DFT results

Crystal	Space group	System	Functional	Remark	Result	expt.
wurtzite InSb	P63mc	-4.5% biaxial strain in the (0001) plane, other dimensions held	PBEsol	-	lowest optical phonon at the zone centre (negative if imaginary) 17.88 cm⁻¹	-
TlCdInCl6	P312	-	DD-r²SCANH	-	calculated smallest direct gap 6.196 eV	-
ordered Mg0.4Zn0.6S	#139	-	B3PW91	-	calculated band gap 1.53 eV	-
As1 S2 Sb2	#12	-	SCAN+rVV10	-	volume 24.5 Å³/atom	volume = 24.04 Å³/atom (diffraction)
Ti2AgB2	Cmmm	-	HSE06	without LO-TO splitting	highest zone-center phonon 895 cm-1	-
Hf1 Pd1 Ti1 W1	#99	-	SevenNet-0 (machine-learned potential)	-	formation energy -0.44 eV/atom	-
C6 Hf4 Mo1 Nb1	#12	-	r²SCAN+SOC	doubtful: the cell and its end members may not have kept one structure	energy of mixing from Hf2NbC3 and Hf2MoC3 in the P-3m1 structure 2.107 meV/atom	-
Co1 Nb2	#140	under biaxial strain of -1.5% in the (110) plane	r2SCAN	-	lattice constant a 6.091 Å; lattice constant c 4.925 Å; density 8.901 g/cm³; mean distance to the nearest neighbour 2.553 Å; shortest distance from Nb to its first shell of neighbours 2.574 Å; longest distance from Nb to its first shell of neighbours 3.276 Å	-
In1 Lu1 O8 W2	#164	-	HSE06	-	formation energy -2.34 eV/atom	-
Hg3 Te7 Zn4	#119	-	PET-OMAD-S (machine-learned potential)	-	volume 30.7 Å³/atom	-
TiCuAl2	P4/mmm	on the lattice of ScCuAl2	revTPSS	-	density of states within about 0.2 eV of the Fermi level 0.524 states/eV per atom; mean Fermi velocity 4.293 10⁵ m/s	-
HfRuRhGa	F-43m	-	MS0	-	calculated band gap 0.00 eV	-
ScZnAlO4	R3m	-	r2SCAN	doubtful: two programs disagree under PBEsol	mean lattice thermal conductivity at 300 K 18.35 W/(m K); lattice thermal conductivity along the c axis at 300 K 11.36 W/(m K)	-
SrMoIr	P4/nmm	-	HSE06	-	density of states within about 0.2 eV of the Fermi level 0.682 states/eV per atom; shear modulus (Hill average) 31.10 GPa; Young's modulus (Hill average) 81.96 GPa; elastic constant C11 179.2 GPa; elastic constant C12 91.87 GPa; elastic constant C13 48.16 GPa	-
IrNi	P4/mmm	on the lattice of IrRh	r2SCAN	-	mean distance to the nearest neighbour 2.697 Å; mean distance from the Ni site to its 12 nearest neighbours 2.702 Å	-
ordered Sn0.625Si0.375	#8	-	PBEsol	-	formation energy 0.13 eV/atom	-